PET-OMat-S (machine-learned potential) run on rhombohedral TaNbCN in R3m, biaxial ε∥ = +2%, (10-10) plane finished: atomic volume = 12 A^3/atom
DFT (LDA) run on rhombohedral ordered InSe0.5S0.5 in R3m finished: atomic volume = 26 A^3/atom
PET-OMat-S (machine-learned potential) run on monoclinic W4Mo3 in C2/m, uniaxial [001] strain of +1.5% finished: atomic volume = 16 A^3/atom
DFT-PBEsol run on tetragonal MoReS6 in P4/m, pressurized to 6 GPa finished: atomic volume = 19 A^3/atom
DFT (LDA) run on wurtzite AlSb finished: atomic volume = 28 A^3/atom; vs measured: AlSb (F-43m): volume 28.86 Å³/atom (diffraction)
PET-OMat-S (machine-learned potential) run on orthorhombic HfTaN2 in Amm2 finished: atomic volume = 11 A^3/atom
CHGNet 0.3.0 (machine-learned potential) run on 4H-Ge in P6_3/mmc finished: atomic volume = 24 A^3/atom; vs measured: Ge (Fd-3m): volume 22.63 Å³/atom (298 K, diffraction)
SevenNet-0 (machine-learned potential) run on MgPtO2 in R-3m, +1% uniaxial strain along [11-20] finished: atomic volume = 12 A^3/atom
DFT (LDA) run on rhombohedral TlAuNAs in R3m, pressurized to 3 GPa finished: atomic volume = 19 A^3/atom
MACE-MPA-0 (machine-learned potential) run on monoclinic Ti2PtNiSi4 in Pm, biaxial ε∥ = +1.6%, (001) plane finished: atomic volume = 15 A^3/atom
DFT (r2SCAN) run on rhombohedral ordered PbSe0.5Te0.5 in R-3m finished: atomic volume = 32 A^3/atom
PET-MAD-S 1.6 (machine-learned potential) run on h-ScN in P63/mmc finished: atomic volume = 13 A^3/atom; vs measured: ScN (Fm-3m): volume 10.94 Å³/atom (diffraction)
AM05 run on tetragonal Cd2ZnS3 in I-4m2, biaxial ε∥ = -1.5%, (001) plane finished: atomic volume = 23 A^3/atom
DFT (r2SCAN) run on WC-type NbN in P-6m2, uniaxial [1-100] strain of +1% finished: atomic volume = 11 A^3/atom; vs measured: unstrained NbN (P-6m2): volume 10.44 Å³/atom (diffraction)
PET-MAD-S 1.6+D3(BJ) (machine-learned potential) run on W2SSe3 in P3m1, +1.5% biaxial strain in the (0001) plane finished: atomic volume = 21 A^3/atom
rev-vdW-DF2 run on trigonal In4GeTe7 in P-3m1 finished: atomic volume = 30 A^3/atom
PET-OMat-S (machine-learned potential) run on wurtzite InN in P6_3mc, biaxial ε∥ = -1.5%, (10-10) plane finished: atomic volume = 16 A^3/atom; vs measured: unstrained InN (P63mc): volume 15.39 Å³/atom (diffraction)
PET-OMAD-S (machine-learned potential) run on W3TaSi8 in P2/m finished: atomic volume = 14 A^3/atom
DFT-PBE run on monoclinic MoTa2VO8 in Cm, biaxial ε∥ = -1%, (001) plane finished: atomic volume = 13 A^3/atom
DFT (r2SCAN) run on GaAl in R-3m finished: atomic volume = 17 A^3/atom
DFT (LDA) run on rhombohedral AlInPAs in R3m, biaxial ε∥ = +1.6%, (11-20) plane finished: atomic volume = 24 A^3/atom
DFT (r2SCAN) run on half-Heusler LuNiSb in F-43m, biaxial ε∥ = +3.6%, (111) plane finished: atomic volume = 21 A^3/atom; vs measured: unstrained LuNiSb (F-43m): volume 20.04 Å³/atom (diffraction)
DFT-PBEsol run on CePd2Ga2 in P4/nmm finished: atomic volume = 18 A^3/atom
DFT (r2SCAN) run on cubic TiTaMo2 in Fm-3m finished: atomic volume = 16 A^3/atom